First-principles data

We ran rev-vdW-DF2 on a sheet of 3R-MoS2 [R3m] (1 layer) and found that its electron affinity is 4.39 eV. In experiments on MoS2 (P63/mmc), the electron affinity is 4 eV.
We ran DFT-PBE on the (11$\bar{2}$0) surface of Zn$_{2}$SSe [P3m1, trigonal] (5.9 Å slab) and found that its electron affinity is 3.62 eV.
We ran r2SCAN+D3(BJ) on the (11-20) surface of Li5NCl2 [R-3m] (9.0 Å film) and found that its electron affinity is 1.50 eV.
When the (11$\bar{2}$0) surface of α-germanium monotelluride [R3m, rhombohedral] (12.5 Å slab) is calculated with DFT-PBEsol, the electron affinity is 4.15 eV. As measured, GeTe (R3m) has an electron affinity of 4.2 eV (2e+20 carriers per cm³, from Al-Al2O3-GeTe junction, tunnelling).
We ran DFT-HSE06 on the (110) surface of zinc-blende aluminium antimonide (4.4 Å slab) and found that its electron affinity is 3.52 eV. When it is measured, the electron affinity is 3.6 eV ((110) face, photoelectric threshold minus the band gap).
When the (100) surface of copper(I) gallium oxide [Pna2$_{1}$, orthorhombic] (10.7 Å slab) is calculated with DFT-r2SCAN, the electron affinity is 4.59 eV.
When the (110) surface of GeSiO4 [C2221] (5.1 Å film) is calculated with PBE+D3(BJ), the electron affinity is 4.19 eV.
We ran PBE+D3(BJ) on a 2D slab of InGaSe$_{2}$ [Pmn2$_{1}$, orthorhombic] (1L) and found that its electron affinity is 4.21 eV.